Simulation summary

ordered Sc0.5In0.5N [P-4m2], +2.4% uniaxial strain along [001], other dimensions held by r2SCANh => calculated minimum vertical band gap 2.856 eV
lanthanum lithium silicide (LaLiSi) [P6_3/mmc] by PET-OMAD-S (machine-learned potential) => arithmetic mean of the Voigt and Reuss shear moduli 32.74 GPa, modulus of elasticity (Hill average) 81.46 GPa, C11 110.3 GPa, C12 31.24 GPa, C13 37.81 GPa, C33 60.30 GPa
NbB2 [P6/mmm], on the lattice of MoB2 by DFT-PBEsol => calculated VBM–CBM gap 0.0 eV [measured: unstrained NbB2 (P6/mmm): band gap = 0 eV (a metal, no gap)]
ordered CdS0.5Te0.5 [R3m] by PET-OMAD-S (machine-learned potential) => bulk modulus 47 GPa
ZnSiN2 [R3m] by DFT-PBEsol => electron band mass 0.23 m₀
SnSi3 [R3m] by GFN1-xTB (tight binding) => atomic volume 24 Å³ per atom
L12 NbIr3 by PET-OMAD-S (machine-learned potential) => atomic volume 15 Å³ per atom [measured: volume = 14.75 Å³/atom (diffraction)]
CuAu-ordered GaAs0.5P0.5 by DFT (LDA) => atomic volume 21 Å³ per atom
rock-salt PbSe [Fm-3m] by DFT-PBE => arithmetic mean of the Voigt and Reuss shear moduli 26.70 GPa, modulus of elasticity (Hill average) 67.27 GPa, C11 113.4 GPa, C12 13.32 GPa, C44 17.05 GPa, Voigt-Reuss-Hill Poisson ratio ν_VRH 0.260 [measured: shear modulus = 25.3 GPa (300 K, from measured sound speeds, ultrasonic pulse-echo), Young's modulus = 65.2 GPa (300 K, from measured sound speeds, ultrasonic pulse-echo), C11 = 123.7 GPa (rock salt, 298 K), C12 = 19.8 GPa (rock salt, 195.8 K), C44 = 16 GPa (cubic), Poisson's ratio = 0.291 (isotropic average of measured elastic constants)]
HgS [Cmc21] by Stillinger-Weber (force field) => atomic volume 25 Å³ per atom [measured: HgS (F-43m): volume = 25.05 Å³/atom (diffraction)]
fluorite-type AuGa2, +3% biaxial strain in the (001) plane, other dimensions held by DFT-PBEsol => mean distance to the closest neighbouring atom 2.688 Å, d_min(Au–first shell) 2.688 Å, longest Au bond length in the first coordination shell 2.688 Å
magnesium tin oxide (MgSnO2) [P-4m2] by DFT-PBEsol => density ρ 4.757 g/cm³, mean distance to the closest neighbouring atom 2.084 Å, a-axis lattice constant 3.408 Å, c lattice constant 5.260 Å, avg. NN distance at the Sn site (4 neighbors) 2.318 Å
fluorite-type strontium dichloride, +2% biaxial strain in the (001) plane by DFT (LDA) => atomic volume 27 Å³ per atom [measured: unstrained SrCl2 (Fm-3m): volume = 28.30 Å³/atom (diffraction)]
Rb6TeSe2 [Immm] by DFT (LDA) => aggregate shear-wave velocity VS 1.373 km/s, Debye temperature ΘD from the average sound velocity 132.1 K
zinc monoxide [F-43m], -2% biaxial strain in the (111) plane by DFT-PBEsol => arithmetic mean of the Voigt and Reuss shear moduli 36.26 GPa, modulus of elasticity (Hill average) 101.1 GPa, ΔE vs. the undeformed cell 8.064 meV atom⁻¹, mean biaxial stress (tension positive) -4.742 GPa, Voigt-Reuss-Hill Poisson ratio ν_VRH 0.395 [measured: unstrained ZnO (P63mc): Poisson's ratio = 0.351 (ceramic, 298 K, 0.5% porosity); unstrained ZnO (hexagonal, P63mc): Young's modulus = 122 GPa (polycrystal, 293 K); unstrained ZnO (zincite, P63mc): shear modulus = 46.3 GPa (298 K, isotropic average, constant electric field)]
LiF [Fm-3m] by PET-OMAD-S (machine-learned potential) => arithmetic mean of the Voigt and Reuss shear moduli 56.24 GPa, modulus of elasticity (Hill average) 138.4 GPa, C11 143.3 GPa, C12 56.75 GPa, C44 67.01 GPa, Voigt-Reuss-Hill Poisson ratio ν_VRH 0.231 [measured: shear modulus = 51.5 GPa (treated as isotropic solid), Young's modulus = 110 GPa, C11 = 113.97 GPa (NaCl type, single crystal, 298 K, adiabatic), C12 = 47.67 GPa (NaCl type, single crystal, 298 K), C44 = 63 GPa (rock-salt, single crystal, 293 K), Poisson's ratio = 0.216 (NaCl structure, polycrystal, 298 K, Voigt-Reuss-Hill average of single-crystal constants, from single-crystal elastic constants)]